DFT results

We ran r²SCAN on ScAl7O12 (space group R-3) and found that its shear modulus of elasticity is 143 GPa and its tensile modulus is 359 GPa.

When Er4Ir7Ga6 (space group Im-3m) is calculated with r²SCAN, the shear modulus of elasticity is 79 GPa and the tensile modulus is 205 GPa.

We ran r²SCAN on hafnium nickel gallium antimonide (Hf6NiGaSb) (space group P-6) and found that its shear modulus of elasticity is 79 GPa and its tensile modulus is 197 GPa.

When intermetallic Fe11Co7Al2 (space group P4/mmm) is calculated with r²SCAN, the shear modulus of elasticity is 106 GPa and the tensile modulus is 269 GPa.

When pyrochlore Y2Hf2O7 (space group Fd-3m) is calculated with r²SCAN, the shear modulus of elasticity is 103 GPa and the tensile modulus is 260 GPa.

We ran r²SCAN on Zn4SiP4 (space group P-4m2) and found that its shear modulus of elasticity is 48 GPa and its tensile modulus is 121 GPa.

We ran r²SCAN on TaB (space group Fm-3m) and found that its shear modulus of elasticity is 169 GPa and its tensile modulus is 417 GPa.

We ran r²SCAN on calcium cadmium hafnium oxide (CaCdHf2O6) (space group P21/m) and found that its shear modulus of elasticity is 94 GPa and its tensile modulus is 240 GPa.

When Nb3In (space group P4/mmm) is calculated with r²SCAN, the shear modulus of elasticity is 60 GPa and the tensile modulus is 159 GPa.

As measured, Ni3Si (Pm-3m) has a Young's modulus of 139.3 GPa. When Ni3Si (space group Pm-3m) is calculated with r²SCAN, the shear modulus of elasticity is 117 GPa and the tensile modulus is 302 GPa.

We ran r²SCAN on intermetallic ZrNbGa2Al4 (space group P4mm) and found that its shear modulus of elasticity is 101 GPa and its tensile modulus is 237 GPa.

We ran r²SCAN on intermetallic Pt10In3Sn3 (space group R3m) and found that its shear modulus of elasticity is 46 GPa and its tensile modulus is 125 GPa.

We ran r²SCAN on sodium copper tantalum oxide (Na3CuTa4O12) (space group R3) and found that its shear modulus of elasticity is 86 GPa and its tensile modulus is 219 GPa.

In experiments on NbN (hexagonal epsilon, P63/mmc), the Young's modulus is 510 GPa (ceramic, 300 K, ultrasonic measurements). In experiments on NbN (hexagonal epsilon-NbN, P63/mmc), the shear modulus is 200.5 GPa (ceramic, 300 K, ultrasonic interferometry). When niobium nitride (NbN) (space group P-6m2) is calculated with r²SCAN, the shear modulus of elasticity is 218 GPa and the tensile modulus is 537 GPa.

We ran r²SCAN on LiC9 (space group P6/mmm) and found that its shear modulus of elasticity is 118 GPa and its tensile modulus is 281 GPa.

When intermetallic ZrNi2Be3 (space group Cmmm) is calculated with r²SCAN, the shear modulus of elasticity is 82 GPa and the tensile modulus is 209 GPa.

We ran r²SCAN+rVV10 on η-Mn3N2 and found that its shear modulus of elasticity is 97 GPa and its tensile modulus is 235 GPa.

We ran r²SCAN on tantalum cobalt silicide (TaCoSi) (space group Pnma) and found that its shear modulus of elasticity is 150 GPa and its tensile modulus is 377 GPa.

We ran r²SCAN on yttrium rhenium phosphide (YRe4P2) (space group P42/mnm) and found that its shear modulus of elasticity is 117 GPa and its tensile modulus is 306 GPa.

We ran r²SCAN on HfSi (space group I41/amd) and found that its shear modulus of elasticity is 99 GPa and its tensile modulus is 246 GPa.

We ran r²SCAN on Hf3Ti5C4 (space group R3m) and found that its shear modulus of elasticity is 81 GPa and its tensile modulus is 206 GPa.

When L12 InPt3 (space group Pm-3m) is calculated with r²SCAN, the shear modulus of elasticity is 68 GPa and the tensile modulus is 185 GPa.

We ran GGA-PBEsol on Ca2PbHfO6 (space group P21/c) and found that its shear modulus of elasticity is 73 GPa and its tensile modulus is 189 GPa.

When V2SiO4 (space group Pmma) is calculated with r²SCAN, the shear modulus of elasticity is 97 GPa and the tensile modulus is 248 GPa.